| compound | symmetry | case | method | remark | result | experimental value |
|---|---|---|---|---|---|---|
| Mg4Pt3AuGa2 | #5 | (001) biaxial strain, ε = +2% | PET-OMAD-S (machine-learned potential) | - | lowest optical phonon at the zone centre (negative if imaginary) 51.54 cm⁻¹ | - |
| InBN2 | #115 | +1.5% uniaxial deformation along [001] | r2SCAN | - | energy relative to the unstrained cell 2.333 meV/atom; uniaxial stress, positive in tension 5.212 GPa | - |
| BaSrCa2O2S2 | P3m1 | - | r2SCAN | - | calculated smallest direct gap 3.724 eV | - |
| YPSe4 | #2 | pressurized to 0.5 GPa | rVV10 | without LO-TO splitting | top optical phonon 431 cm⁻¹ | - |
| Li4Sr3SnPbN6 | Cm | on the lattice of Li4Sr3SnGeN6 | DD-r2SCANH | - | calculated smallest direct gap 2.737 eV | - |
| FeB2 | #62 | pressurized to 20 GPa | PBEsol | - | calculated band gap 0.43 eV | - |
| Al2NP | P3m1 | +1.6% biaxial strain in the (11-20) plane | PBEsol | - | volume 15.2 Å³ per atom | - |
| BaSrPdAg | #38 | - | MS1 | - | energy of formation -0.40 eV per atom | - |
| TaIrRuAl | R3m | - | r2SCAN | - | density of states within about 0.4 eV of the Fermi level 0.892 states/eV per atom; highest zone-centre vibration of the computed cell 304.6 cm⁻¹ | - |
| W2TaMo3 | #10 | - | EAM (force field) | - | volume 16.1 Å³ per atom | - |
| RbO2Cl | #63 | biaxially strained by +1% in the (001) plane, cell otherwise fixed | r2SCAN | without LO-TO splitting | top optical phonon 828 cm⁻¹ | - |
| Ti3MoC3N | #38 | - | OFR2 | doubtful: it includes the strain energy of another functional's geometry | energy of formation -1.06 eV per atom | - |
| SnCu | #191 | - | LDA | - | density of states within about 0.2 eV of the Fermi level 0.381 states/eV per atom; energy relative to the P63/mmc structure 115.7 meV/atom | - |
| Y3Co2Pd | P4/mmm | - | PBEsol | - | calculated band gap 0.00 eV | - |
| bcc Mo | - | uniaxial [001] strain of +3%, laterally clamped | AM05 | - | density of states within about 0.2 eV of the Fermi level 0.638 states/eV per atom; mean Fermi velocity 7.704 10⁵ m/s; Drude plasma energy (mean over directions) 8.510 eV; Drude plasma energy (in the basal plane) 8.534 eV; Drude plasma energy (along c) 8.462 eV; resistivity times mean free path, ρλ (mean over directions) 6.117 10⁻¹⁶ Ω m² | Mo (Im-3m): product of resistivity and mean free path = 6.2 10⁻¹⁶ Ω m² (film, 295 K, by Fuchs' model, Fuchs-Sondheimer fit of resistivity against thickness); unstrained Mo (Im-3m): plasma energy = 7.46 eV (Drude fit by eye to infrared optical constants), plasma energy = 5.78 eV (from infrared Drude fit, optical) |
| NaAgCaSnS4 | #82 | - | HSE06 | - | mean electron mass 0.37 electron masses | - |
| Ti2PtCuIn2 | #187 | - | HSE06 | - | energy of formation -0.40 eV per atom | - |
| Na2RaSiS4 | #121 | - | r2SCAN | - | energy of formation -1.53 eV per atom | - |
| Al2B3N5 | I-4m2 | at 2 GPa | AM05 | - | mean electronic relative permittivity 4.771; long-wavelength refractive index (mean over directions) 2.184; birefringence (extraordinary less ordinary index) -0.022 | - |
| TiSnS4 | #156 | - | r2SCAN+rVV10 | - | mean electron mass 0.90 electron masses | - |
| Sr2SnPbSi | #6 | (010) biaxial strain, ε = +1.2% | r2SCAN | - | density of states within about 0.2 eV of the Fermi level 0.377 states/eV per atom; energy relative to the unstrained cell 2.580 meV/atom; mean in-plane stress, positive in tension 1.027 GPa | - |
| SiC | #24 | pressurized to 10 GPa | PBEsol | without LO-TO splitting | top optical phonon 934 cm⁻¹ | SiC (3-layer polytype, F-43m) at ambient pressure: highest zone-centre phonon = 795 cm⁻¹ (Raman) |
| KLaTi2O6 | #12 | -2% uniaxial deformation along [010] | r2SCAN | - | lattice constant a 11.45 Å; lattice constant b 5.304 Å; lattice constant c 5.928 Å; density 3.672 g/cm³; mean distance to the nearest neighbour 1.980 Å; shortest distance from Ti to its first shell of neighbours 1.749 Å | - |
| Al3NPAs | #44 | - | r2SCAN | doubtful | hole mass (harmonic mean over directions) 0.370 m_e | - |
| PtNi | R-3m | - | PBEsol | - | net moment 0.51 μB per atom | PtNi (disordered, Fm-3m): saturation moment per atom = 0.25 μB (disordered, vibrating sample magnetometer) |
| InSbS3 | #36 | - | rVV10 | without LO-TO splitting | top optical phonon 293 cm⁻¹ | - |
| Cr2AlB | #194 | +0.8% uniaxial deformation along [11-20] | HLE17 | - | density of states within about 0.2 eV of the Fermi level 0.857 states/eV per atom | - |
| HfRuN | P4/nmm | - | PBEsol | without LO-TO splitting | top optical phonon 635 cm⁻¹ | - |
| BN | F-43m | +1% biaxial strain in the (111) plane, other dimensions held | HSE06 | - | calculated band gap 5.85 eV | unstrained BN (cubic, F-43m): band gap = 6.5 eV (300 K) |
| CsK2RhCl6 | R-3 | at 6 GPa | r2SCAN | - | lowest optical phonon at the zone centre (negative if imaginary) 24.62 cm⁻¹ | - |
| SnGe3Se8 | C2 | - | WC | - | hole mass (harmonic mean over directions) 0.369 m_e; energy of mixing from GeSe2 and SnSe2 in the I-42d structure 0.420 meV/atom | - |
| TaMn4Rh | #216 | - | WC | - | calculated band gap 0.00 eV | - |